First-principles data

WMoSi4 (space group P4/mmm), (110) surface, 6.8 Å film by DFT (PBE) => workfunction 4.24 eV
HfWO5 (space group #25), N at the O position (N_O) (site 6 of 6), with 5% nitrogen by DFT (PBE) => net magnetic moment of the simulation cell (spin only) 1.001 μB, max. atomic spin moment m_s 0.270 μB
Rb2FBr (space group #127) by DFT (PBE) => mean high-frequency relative permittivity 2.398
Y2Sc2InN5(1 0 0) surface (space group #12), 4.8 Å slab by DFT (PBE) => workfunction 3.17 eV
Co7Cu3 (space group #38) by DFT (PBEsol) => average DOS within approximately ±0.4 eV of the Fermi level 0.911 states/eV per atom, electron spin polarization in an energy window around E_F -55.89 %, max. atomic spin moment m_s 1.644 μB
NaAlAsI(1 1 0) surface (space group #69), 11.7 Å slab by HSE06@PBE => electron affinity 3.39 eV
MgCoTi2O6 (space group #146) by DFT-LDA (remark: doubtful: it includes the strain energy of another functional's geometry) => enthalpy of formation -2.84 eV/atom
HfW(1 0 0) surface (space group #65), 10.0 Å slab by DFT (PBE) => average DOS within approximately ±0.2 eV of the Fermi level 1.367 states/eV per atom
Ge3Si (space group #166), neutral interstitial Li atom (Li_i), supercell size: 32 atoms, chemical potential limit: Ge-rich by SevenNet-l3i5 (machine-learned potential) => defect formation enthalpy ΔH_f -0.17 eV
ZrAlN2 (space group #164) by DFT (PBE) => average DOS within approximately ±0.4 eV of the Fermi level 0.244 states/eV per atom
Si5GeN8 (space group #6), neutral N-site vacancy (V_N) (site 8 of 8), 28-atom supercell by DFT (PBEsol) (remark: doubtful) => net magnetic moment of the simulation cell (spin only) 0.500 μB, max. atomic spin moment m_s 0.104 μB
SrAg2Si2 (space group I4/mmm), As substituting for Si, 1 in 10 by PET-OMAD-S (machine-learned potential) => substitutional energy -0.50 eV
ScHf5(10-10) surface (space group #189), 9.5 Å slab by r2SCAN meta-GGA => average DOS within approximately ±0.2 eV of the Fermi level 0.722 states/eV per atom
LaYO3 (space group P3m1), (11-20) surface, 5.7 Å film by optB88-vdW => valence band maximum below the vacuum level 4.06 eV
PbSi4C5 (space group #82), N at the C position (N_C) (4-fold site), with 5% nitrogen by DFT (PBEsol) => calculated maximum bandgap in the neighbourhood of the Fermi energy 1.879 eV, calculated energy separation between the highest filled and lowest empty states 0.000 eV
germanium carbide (GeC) (space group #156), N at the C position (N_C) (site 4 of 5), on 1 of 20 sublattice sites by DFT (PBEsol) (remark: doubtful) => substitutional energy 0.12 eV
TaMo, (010) film, ~9 Å thick ({110} of the parent cubic lattice), outermost Ta replaced by Nb by DFT (PBE) => average DOS within approximately ±0.2 eV of the Fermi level 0.841 states/eV per atom
zirconium germanate (ZrGeO4) (space group #14) by DFT (PBEsol) => hole effective mass (harmonic mean over directions) 1.059 m₀, G_Hill 114.6 GPa, Young's modulus (Voigt–Reuss–Hill average) 294.5 GPa, largest normal-mode wavenumber at the simulation cell's Brillouin-zone center 770.2 cm-1, Poisson's ratio ν_H in the Hill approximation 0.285, longitudinal sound velocity v_l (polycrystalline) 7.847 km/s
MgCNi3 (space group #221), B at the C position (B_C), on 1 of 8 sublattice sites by PET-OMAD-S (machine-learned potential) => substitutional energy -0.44 eV
Mg2CoO4 (space group #227), neutral Mg-site vacancy (V_Mg), 28-atom supercell by DFT (PBE) => net magnetic moment of the simulation cell (spin only) 0.003 μB, max. atomic spin moment m_s 2.887 μB
Au2In3Sn(11-20) surface (space group #160), 7.0 Å slab by DFT (PBEsol) (remark: doubtful) => average DOS within approximately ±0.2 eV of the Fermi level 0.477 states/eV per atom
β-quartz germania by vdW-DF-cx => average volume per atom 16.4 A^3/atom; vs experiment: GeO2 (P42/mnm): volume = 9.21 Å³/atom (diffraction)
Bi3SbTe6, sheet by DFT (PBEsol) => enthalpy of formation -0.16 eV/atom
Ru2PSb(1 0 0) surface (space group #31), 6.3 Å slab by DFT (PBEsol) => average DOS within approximately ±0.2 eV of the Fermi level 0.589 states/eV per atom
Mn2VSbTe5 (space group P3m1) by PBE+D3(BJ) => lattice constant a 4.017 Å, unit cell dimension c 16.27 Å, mass density 6.726 g/cm3, average distance from each atom to its closest neighbor 2.817 Å, average interlayer distance d 16.27 Å
CdTeMoO6 (space group #113), sheet, 2L by PBE+D3(BJ) => electron affinity 4.90 eV
Ti3VO8 (space group #12) by DFT (PBEsol) => lattice constant a 9.152 Å, lattice parameter b 5.823 Å, unit cell dimension c 4.576 Å, mass density 4.393 g/cm3, average distance from each atom to its closest neighbor 1.921 Å, conventional unit-cell parameter β 90.28 °
K2PbSiTe4(0 1 0) surface (space group #12), 10.5 Å slab by r2SCAN meta-GGA => average DOS within approximately ±0.2 eV of the Fermi level 0.345 states/eV per atom
FeB-type hafnium monosilicide(1 0 0) surface (space group #62), 13.7 Å slab by DFT (PBEsol) => workfunction 2.83 eV
CsInSe3(1 0 0) surface (space group #14), 8.0 Å slab by DFT (PBEsol) => valence band maximum below the vacuum level 4.71 eV
rocksalt scandium mononitride (space group #225) by DFT (PBE) => average volume per atom 11.5 A^3/atom; vs experiment: volume = 11.39 Å³/atom (diffraction)
ScAl3N4 (space group Pm-3m), neutral N vacancy (next to 6 Al), 32-atom cell by r2SCAN meta-GGA => average outward relaxation of the first-neighbor shell around the defect 0.067 Å, largest displacement magnitude among host-lattice atoms 0.067 Å